Experimentally, unstrained O3SnZn (R-3) has a band gap of 3.7 eV (powder, optical absorption). At the DD-r2SCANH level, ilmenite O3SnZn (-1.5% biaxial strain parallel to (0001)) shows a theoretical smallest direct gap of 4.599 eV.
According to HSE06, tetragonal AsB5N2P2 [I-4m2, #119] (under 5 GPa pressure) has a theoretical smallest direct gap of 1.049 eV.